Measurements on Rh (Fm-3m) find a C44 of 184 GPa (fcc, 300 K).
Task: estimate the rVV10 result for Rh (Fm-3m).
Answer: elastic constant C33 384 GPa, elastic constant C44 173 GPa and elastic constant C66 173 GPa

Q: What does HSE06 hybrid DFT give for orthorhombic Ba1 O5 Tm2 Zn1 (Pnma) (remark: 4f levels left out)?
A: The calculated band gap is 4.8 eV.

Q: What does r2SCAN+rVV10 give for monoclinic Al1 I3 (P21/c)?
A: The lattice constant a is 9.568 Å, the lattice constant b is 6.048 Å, the lattice constant c is 11.899 Å and the cell angle β is 107.98 degrees.

When Fe3Al2Si3O12 (Ia-3d) is measured, a = 11.526 Å (almandine).
Q: What does B3LYP give for almandine (Fe3Al2Si3O12)?
A: The lattice constant a is 11.621 Å.

As measured, ZnF2 (P42/mnm) has a formation enthalpy of -736.4 kJ/mol (298 K).
Q: What does DFT (PBEsol) give for rutile ZnF2 (P42/mnm)?
A: The energy of formation is -2.3 eV per atom.

Task: estimate the HSEsol result for GdPdBi (F-43m).
Answer: elastic constant C33 151 GPa, elastic constant C44 46.7 GPa and elastic constant C66 46.7 GPa

Measurements on P1 Re2 (Pnma) find a bulk modulus of 304 GPa (powder).
Q: What does PBEsol, Reuss's bound at 300 K, on the crystal relaxed again in that give for orthorhombic P1 Re2 (Pnma)?
A: The bulk modulus is 312 GPa.

In the lab, CuBr (F-43m) shows a C44 of 14.7 GPa.
Q: What does r2SCAN+D3 give for γ-CuBr (F-43m)?
A: The elastic constant C33 is 60.6 GPa, the elastic constant C44 is 16.5 GPa and the elastic constant C66 is 16.5 GPa.

Experiment gives Ba2YInTe5 (Cmc21) a band gap of 1.36 eV (powder, diffuse reflectance).
Q: What does CAM-B3LYP give for Ba2YInTe5 (Cmc21) (on the r2SCAN+rVV10 structure)?
A: The calculated band gap is 3.8 eV.

Q: What does revTPSS give for chalcopyrite CdGeAs2?
A: The volume is 25 Å³ per atom.

Task: estimate the r2SCANh result for zircon LuVO4.
Answer: highest phonon at Γ with LO-TO splitting 992 cm⁻¹

Task: estimate the DFT (PBE) result for tetragonal Al1 In1 P2 (I-42d).
Answer: lattice constant a 5.727 Å and lattice constant c 11.402 Å

Task: estimate the LC-ωPBE result for monoclinic In1 K1 S2 (C2/c) (on the r2SCAN+rVV10 structure).
Answer: calculated band gap 8.2 eV

Q: What does r2SCAN meta-GGA give for Heusler Rh2MnGe (Fm-3m)?
A: The volume is 14 Å³ per atom.

Measurements on Co1 O3 Ti1 (R-3) find a highest zone-centre phonon of 693 cm⁻¹ (ilmenite, single crystal, 300 K, polarized Raman scattering).
Q: What does HSE06 hybrid DFT give for rhombohedral Co1 O3 Ti1 (R-3) (remark: without LO-TO splitting)?
A: The top optical phonon is 713 cm⁻¹.

Experiment gives SrO (Fm-3m) a volume of 17.18 Å³/atom (diffraction).
Q: What does HSE06+D3 give for rock-salt SrO (Fm-3m)?
A: The volume is 16 Å³ per atom.